DFT results

Calculations on YCoSi2 (Cmcm) with isotropic Eliashberg theory in PBEsol yield a superconducting Tc within the isotropic approximation to Eliashberg theory of 1.0 K. With isotropic Eliashberg theory in PBEsol, we obtain for fluorite-type Sn2Pt a superconducting Tc within the isotropic approximation to Eliashberg theory of 0.0 K. Calculations on GaPdGe (F-43m) with isotropic Eliashberg theory in PBEsol yield a superconducting Tc within the isotropic approximation to Eliashberg theory of 2.0 K. Experimentally, PdH (Fm-3m) has a superconducting temperature of 8.8 K. With isotropic Eliashberg theory in PBEsol, we obtain for PdH (Fm-3m) a superconducting Tc within the isotropic approximation to Eliashberg theory of 36.6 K. With isotropic Eliashberg theory in PBEsol, we obtain for Th3C2N (P-3m1) a superconducting Tc within the isotropic approximation to Eliashberg theory of 10.4 K. Calculations on AlPd5I2 (I4/mmm) with isotropic Eliashberg theory in PBEsol yield a superconducting Tc within the isotropic approximation to Eliashberg theory of 0.0 K. With isotropic Eliashberg theory in PBEsol, we obtain for AgCu4Sr (Cmmm) a superconducting Tc within the isotropic approximation to Eliashberg theory of 0.0 K. Experimentally, Pb2Rh (C16, I4/mcm) has a superconducting temperature of 2.66 K. Calculations on Pb2Rh (I4/mmm) with isotropic Eliashberg theory in PBEsol yield a superconducting Tc within the isotropic approximation to Eliashberg theory of 7.1 K. With isotropic Eliashberg theory in r²SCAN, we obtain for In2Mg (Cmmm) a superconducting Tc within the isotropic approximation to Eliashberg theory of 1.5 K. Calculations on Pd2Th (I4/mmm) with isotropic Eliashberg theory in PBEsol yield a superconducting Tc within the isotropic approximation to Eliashberg theory of 0.0 K. Calculations on MgSr (Pm-3m) with isotropic Eliashberg theory in PBEsol yield a superconducting Tc within the isotropic approximation to Eliashberg theory of 0.0 K. With isotropic Eliashberg theory in PBEsol, we obtain for La2PI (R-3m) a superconducting Tc within the isotropic approximation to Eliashberg theory of 0.0 K. Calculations on YbLa2 (Immm) with isotropic Eliashberg theory in PBEsol yield a superconducting Tc within the isotropic approximation to Eliashberg theory of 4.7 K. Measurements on OsB2 (Pmmn) find a superconducting temperature of 2.1 K (by heat capacity, on a single crystal). Calculations on ReB2-type OsB2 with isotropic Eliashberg theory in PBEsol yield a superconducting Tc within the isotropic approximation to Eliashberg theory of 4.7 K. With isotropic Eliashberg theory in PBEsol, we obtain for PbThTe (I4/mmm) a superconducting Tc within the isotropic approximation to Eliashberg theory of 0.0 K. With isotropic Eliashberg theory in PBEsol, we obtain for Be2PtLi (Fm-3m) a superconducting Tc within the isotropic approximation to Eliashberg theory of 2.7 K.